24R-SiC (space group R3m) / DFT-r2SCAN (remark: without LO-TO splitting) / highest-frequency Γ mode without LO–TO splitting: 964 cm^-1; vs observed: SiC (3-layer polytype, F-43m): highest zone-centre phonon = 795 cm⁻¹ (Raman)
La$_{5}$Sn$_{3}$ (space group P6$_{3}$/mcm, no. 193) / DFT-r2SCAN / phonon cutoff frequency: 139 cm^-1 / average phonon frequency: 85 cm^-1 / Debye temperature from the first moment of the phonon density of states: 164 K / width of the largest phonon bandgap: 11 cm^-1 / zero-point energy (ZPE): 15.9 meV per atom / gravimetric heat capacity at constant volume (298 K): 0.187 J/g·K
plattnerite (lead dioxide), at a temperature of 600 K / DFT-r2SCAN / intragranular κ$_{lat}$ along the a axis (grain size 100 nm): 4.4 W/(m K) / grain-interior phonon thermal conductivity parallel to b at 100 nm grain size: 4.4 W/(m K) / c-axis κ$_{ph}$ within one 100 nm crystallite: 5.2 W/(m K)
LiGaGe-type lithium zinc antimonide / DFT-r2SCAN (remark: signs depend on the cell's orientation) / piezoelectric constant e$_{15}$: -0.06 C m⁻² / piezoelectric constant e$_{31}$: -0.36 C m⁻² / piezoelectric constant e$_{33}$: 0.42 C m⁻²
PbC$_{10}$N$_{2}$H$_{8}$Br$_{2}$ (space group C2/m, no. 12), mobile electrons / HSE06 + SOC / Seebeck coefficient S at room temperature and doping concentration 1e+18 cm⁻³: -614 μV K⁻¹ / Seebeck coefficient S at room temperature and doping concentration 1e+19 cm⁻³: -416 μV K⁻¹ / Seebeck coefficient S at room temperature and doping concentration 1e+20 cm⁻³: -222 μV K⁻¹ / Seebeck coefficient S at room temperature and doping concentration 1e+21 cm⁻³: -53 μV K⁻¹
alpha-quartz germanium dioxide (space group P3$_{1}$21, no. 152), at a temperature of 600 K / DFT-r2SCAN / upper cut-off frequency enclosing 50% of the integrated spectral thermal conductivity κ(ω): 60 cm^-1 / upper cut-off frequency enclosing 90% of the integrated spectral thermal conductivity κ(ω): 193 cm^-1
BeSnN$_{2}$ (space group Pna2$_{1}$, no. 33), hole carriers / r2SCAN + SOC / Seebeck coefficient S at room temperature and doping concentration 1e+18 cm⁻³: 508 μV K⁻¹ / Seebeck coefficient S at room temperature and doping concentration 1e+19 cm⁻³: 313 μV K⁻¹ / Seebeck coefficient S at room temperature and doping concentration 1e+20 cm⁻³: 149 μV K⁻¹ / Seebeck coefficient S at room temperature and doping concentration 1e+21 cm⁻³: 74 μV K⁻¹
CuPt$_{2}$S$_{4}$ (space group P2/m, no. 10), at a temperature of 300 K / DFT-r2SCAN / frequency ω at which the normalized cumulative κ$_{L}$ of 100 nm grains reaches 50%: 60 cm^-1 / frequency ω at which the normalized cumulative κ$_{L}$ of 100 nm grains reaches 90%: 125 cm^-1